DFT results

With Boltzmann equation in r2SCAN, we obtain for V2SiO5 (P-1) (temperature: 300, grain: 20) (remark: without scattering by spins) an isotropic average of the lattice thermal conductivity tensor at 300 K (Boltzmann transport, r2SCAN meta-GGA) of 13.29 W m-1 K-1, a smallest principal value of the lattice thermal conductivity tensor at 300 K from the Boltzmann transport equation with r²SCAN of 12.12 W m-1 K-1, a κL,max/κL,min at 300 K (r2SCAN, BTE) of 1.21 and a r²SCAN κl,avg at T = 300 K and grain size d = 20 nm of 4.08 W m-1 K-1.
Calculations on NaYSe2 (R-3m) (temperature: 300) with Boltzmann equation in r2SCAN yield an isotropic average of the lattice thermal conductivity tensor at 300 K (Boltzmann transport, r2SCAN meta-GGA) of 4.46 W m-1 K-1, a smallest principal value of the lattice thermal conductivity tensor at 300 K from the Boltzmann transport equation with r²SCAN of 1.74 W m-1 K-1, a κL,max/κL,min at 300 K (r2SCAN, BTE) of 3.33, an average frequency-normalised phonon broadening at 300 K at the r2SCAN level of 1.7 % and a Wigner coherence term as a fraction of the total lattice thermal conductivity at 300 K (r2SCAN, Boltzmann transport) of 2.64 %.
Calculations on the cadmium zinc sulfide CdZn₄S₅ (I-4) (temperature: 300) with Boltzmann equation in r2SCAN yield an isotropic average of the lattice thermal conductivity tensor at 300 K (Boltzmann transport, r2SCAN meta-GGA) of 13.68 W m-1 K-1, a κ_lat along the lowest-conductivity axis (T = 300 K, r²SCAN) of 12.8 W m-1 K-1, a κL,max/κL,min at 300 K (r2SCAN, BTE) of 1.10, a mean ratio of phonon line width to phonon frequency at 300 K (DFT-BTE, r2SCAN) of 1.51 % and a Wigner coherence term as a fraction of the total lattice thermal conductivity at 300 K (r2SCAN, Boltzmann transport) of 1.10 %.
With Boltzmann equation in r2SCAN+rVV10, we obtain for chalcopyrite SnCdP₂ (temperature: 300) an isotropic average of the lattice thermal conductivity tensor at 300 K (Boltzmann transport, r2SCAN meta-GGA) of 16.77 W m-1 K-1, a smallest principal value of the lattice thermal conductivity tensor at 300 K from the Boltzmann transport equation with r²SCAN of 16.71 W m-1 K-1, a κL,max/κL,min at 300 K (r2SCAN, BTE) of 1.01, a r2SCAN+vdW average phonon linewidth-to-frequency ratio at 300 K of 0.5 % and a Wigner coherence term as a fraction of the total lattice thermal conductivity at 300 K (r2SCAN, Boltzmann transport) of 0.60 %. Experiment gives it a thermal conductivity of 14 W/(m K) (chalcopyrite, 300 K).
Calculations on 14H-SiC (temperature: 300, grain: 1) with Boltzmann equation in r2SCAN yield an isotropic average of the lattice thermal conductivity tensor at 300 K (Boltzmann transport, r2SCAN meta-GGA) of 339.20 W m-1 K-1, a mean ratio of phonon line width to phonon frequency at 300 K (DFT-BTE, r2SCAN) of 0.14 %, a Wigner coherence term as a fraction of the total lattice thermal conductivity at 300 K (r2SCAN, Boltzmann transport) of 0.52 % and a κl,avg at T = 300 K and grain size d = 1 nm from r²SCAN Boltzmann transport calculations of 3.27 W m-1 K-1. Experiment gives SiC (hexagonal (listed as wurtzite), P63mc) a thermal conductivity of 4.9 W/(cm K).
Calculations on B3 BeTe (temperature: 300) with Boltzmann equation in r2SCAN yield an isotropic average of the lattice thermal conductivity tensor at 300 K (Boltzmann transport, r2SCAN meta-GGA) of 77.62 W m-1 K-1, a smallest principal value of the lattice thermal conductivity tensor at 300 K from the Boltzmann transport equation with r²SCAN of 77.62 W m-1 K-1, a κL,max/κL,min at 300 K (r2SCAN, BTE) of 1.00, an average frequency-normalised phonon broadening at 300 K at the r2SCAN level of 0.2 % and a Wigner coherence term as a fraction of the total lattice thermal conductivity at 300 K (r2SCAN, Boltzmann transport) of 0.23 %.
Calculations on stannite ZnCu₂GeTe₄ (temperature: 300) with Boltzmann equation in r2SCAN (remark: without scattering by electrons) yield an isotropic average of the lattice thermal conductivity tensor at 300 K (Boltzmann transport, r2SCAN meta-GGA) of 10.21 W m-1 K-1, a κ_lat along the lowest-conductivity axis (T = 300 K, r²SCAN) of 9.15 W m-1 K-1 and a κL,max/κL,min at 300 K (r2SCAN, BTE) of 1.17. As measured, it has a thermal conductivity of 3.8 W/(m K) (295 K, less the electrons' part, room-temperature lattice conductivity).
With Boltzmann equation in r2SCAN+rVV10, we obtain for the strontium gallium selenide SrGa₄Se₇ (Pc) (temperature: 300) an isotropic average of the lattice thermal conductivity tensor at 300 K (Boltzmann transport, r2SCAN meta-GGA) of 0.63 W m-1 K-1, a smallest principal value of the lattice thermal conductivity tensor at 300 K from the Boltzmann transport equation with r²SCAN of 0.51 W m-1 K-1, a κL,max/κL,min at 300 K (r2SCAN, BTE) of 1.70, a mean ratio of phonon line width to phonon frequency at 300 K (DFT-BTE, r2SCAN) of 2.94 % and a Wigner coherence term as a fraction of the total lattice thermal conductivity at 300 K (r2SCAN, Boltzmann transport) of 27.69 %.